| Compound | Symmetry | System | measured | Functional | Remark | Calculated smallest direct gap [eV] |
|---|---|---|---|---|---|---|
| tetragonal CsAuI₃ perovskite | No. 139 | - | optical gap = 1.31 eV (distorted perovskite, optical reflectivity) | HSE06 | - | 1.43 |
| monoclinic As₂Te₃ | - | - | band gap = 1.0 eV (monoclinic, 0 K) | PBE0 | - | 1.38 |
| TaCl₄ | No. 12 | - | - | r2SCAN | - | 1.46 |
| CdSiP₂ | No. 122 | r²SCAN-relaxed geometry | smallest direct gap = 2.75 eV (chalcopyrite, 300 K, electroreflectance) | HSE06 | - | 2.00 |
| tetragonal BaMoO₄ | - | r²SCAN-relaxed geometry | optical gap = 4.47 eV (scheelite, powder, ball-milled 30 min at 850 rpm, crystallite size 27 nm, UV-Vis absorption) | G0W0 from PBE | - | 6.48 |
| layered Cs₃Sb₂I₉ | - | - | - | LDA | - | 1.23 |
| Ba₂CuTeO₆ | No. 12 | r²SCAN-relaxed geometry | - | HISS | - | 4.56 |
| olivine LiFePO₄ | - | DFT+U geometry obtained with the r2SCAN functional | - | LC-ωPBE | - | 10.18 |
| Cs₂AgBiBr₆ double perovskite | - | - | Cs2AgBiBr6 (Fm-3m): smallest direct gap = 2.5 eV (film, optical absorption) | BEEF-vdW | - | 2.40 |
| trigonal SbI₃ | - | geometry from r2SCAN plus rVV10 nonlocal correlation | band gap = 2.2 eV | QSGW | - | 3.29 |
| Ca3Ga3TaSi2O14 | P321 | - | - | HSE06, corrected for spin-orbit coupling | - | 5.97 |
| lacunar spinel GaV₄Se₈ | No. 216 | - | band gap = 0.17 eV (cubic lacunar spinel, single crystal, 300 K, infrared reflectivity) | r²SCANh | - | 1.04 |
| TlInP₂Se₆ | No. 2 | geometry from r2SCAN plus rVV10 nonlocal correlation | - | r²SCANh | - | 2.41 |
| orthorhombic SiSe₂ | - | geometry from r2SCAN plus rVV10 nonlocal correlation | - | TASK | - | 3.12 |
| FeBr2 | P-3m1 | - | - | B3LYP | it relaxed far from the starting structure | 3.46 |
| Sb₂O₅ | No. 15 | - | - | HSE06 | - | 2.44 |